AmO2 (Fm-3m): calculated and measured properties

### Formation energy
| source | value | notes |
|---|---|---|
| PBEsol | -3.154 eV/atom | calculated |
| r2SCAN | -3.25 eV/atom | calculated |
| lab | -932.3 kJ/mol, or -3.221 eV/atom | formation enthalpy, 298 K, solution calorimetry |
| lab | -932.2 kJ/mol, or -3.2205 eV/atom | formation enthalpy, 298 K |
| lab | -932 kJ/mol, or -3.22 eV/atom | formation enthalpy, fluorite |

### Lattice constant a
| source | value | notes |
|---|---|---|
| PBEsol | 5.328 Å | calculated |
| lab | 5.374 Å | cubic |
| lab | 5.38 Å | fluorite, 298 K |

### Volume
| source | value | notes |
|---|---|---|
| r2SCAN | 12.93 Å³/atom | calculated |
| r²SCAN-L | 13 Å³/atom | calculated |
| PBEsol | 12.54 Å³/atom | calculated |
| HSE06 | 12.94 Å³/atom | calculated |
| HSE12 | 12.93 Å³/atom | calculated |
| LDA+U | 12.73 Å³/atom | calculated |
| PBEsol+U | 13.1 Å³/atom | calculated |
| lab | 12.95 Å³/atom | diffraction |

### Density
| source | value | notes |
|---|---|---|
| r2SCAN | 11.7 g/cm³ | calculated |
| PBEsol | 12.08 g/cm³ | calculated |
| lab | 11.68 g/cm³ | cubic, 298 K |

### Bulk modulus
| source | value | notes |
|---|---|---|
| r2SCAN | 192 GPa | calculated |
| lab | 205 GPa | - |